In2Ga3As2Bi3 (#44) / SevenNet-0 (machine-learned potential) / atomic volume: 31.7 Å3/atom
Al3Cu8CoTi4 (#123), +1.6% equibiaxial strain in (001) / r2SCAN (remark: doubtful) / atomic volume: 13.5 Å3/atom
TlAu6La2 (#164) / HSE06 / C33: 129.2 GPa / C44: 33.92 GPa / ν_VRH: 0.402 / longitudinal sound velocity v_l (polycrystalline): 2.860 km s⁻¹ / speed of sound (shear waves, polycrystal): 1.159 km s⁻¹ / elastic-constant Debye temperature T_D: 137.2 K
Hf4C2TeSe (P-6m2) / N12 / heat of formation: -1.06 eV/atom
YFeCd5 (P4/mmm) / MGGAC (remark: not the ground state) / mean density of states in a window of roughly ±0.4 eV centred on E_F: 0.615 states/eV per atom / highest spin magnetic moment among all atomic sites: 2.896 μB
ordered Ba0.5Sr0.5FeO3 (#123) / OFR2 / mean density of states in a window of roughly ±0.2 eV centred on E_F: 0.216 states/eV per atom / highest spin magnetic moment among all atomic sites: 2.997 μB
C5H4Br2OS2 (#15) / optB88-vdW / effective mass of electrons: 2.43 m_0
Ag2POF5 (#44) / SOGGA (remark: doubtful) / harmonic mean of the directional hole effective masses: 7.408 m_0
HgCd2Mg3Te6 (#8), -3% strain applied along the [100] axis / r2SCAN / harmonic mean of the directional hole effective masses: 0.333 m_0 / ΔE vs. the undeformed cell: 3.775 meV per atom / applied uniaxial stress (σ > 0 for tension): -1.115 GPa
CdZnKBO3Cl2 (#146), at 0.5 GPa / HSE06 / computed E_g^dir: 5.317 eV
cubic perovskite URbO3 / r2SCANh / highest spin magnetic moment among all atomic sites: 0.891 μB; vs experiment: ordered moment 0.2 μB (for U, low-temperature neutron powder diffraction)
FeTaAs (#189) / r2SCAN (remark: doubtful: it relaxed to a cell whose proportions differ from the given one's by over 8%) / atomic volume: 14.4 Å3/atom